Calculated properties

Formula	Symmetry	Case	Functional	Remark	Energy of formation [eV/atom]	lab value
Ge1 Si5	Cmc21	-	LDA	-	0.12	-
M'-yttrium orthotantalate	-	-	SCAN	doubtful: it includes the strain energy of another functional's geometry	-3.62	formation enthalpy -2067 kJ/mol (M' monoclinic, powder, 298 K, oxide melt solution calorimetry with literature oxide enthalpies)
lanthanum aluminium oxide	P3m1	-	PBEsol	-	-2.86	La2Al2O6 (R-3c): formation enthalpy -3588 kJ/mol (298 K)
C2 Mo3 N4 Nb3	P-3m1	-	r2SCAN+D3(BJ)-ATM	-	-0.52	-
ordered Hf0.5Zr0.5O2	P21/c	-	PBE	doubtful: it includes the strain energy of another functional's geometry	-3.47	-
ordered Ta0.25Nb0.75P	Cc	Cc order with 50% unlike pairs	PET-OMat-S (machine-learned potential)	-	-0.97	-
ZrVF6	I4/mmm	-	PBEsol	-	-3.26	-
B4 N3 P1	P3m1	-	MS2	doubtful: it includes the strain energy of another functional's geometry	-0.66	-
Hf2 Mn1 Ni1	P4/mmm	-	PBEsol	-	-0.36	-
Ge2 Nb1 Si2 Ti1	F222	-	PET-OMAD-S (machine-learned potential)	-	-0.56	-
Cu2 F7 Na1 V1	C2/m	-	PBE+U	-	-2.47	-
ordered CoCuIn0.5Ga0.5	P-6m2	-	AM05	doubtful: it includes the strain energy of another functional's geometry	0.09	-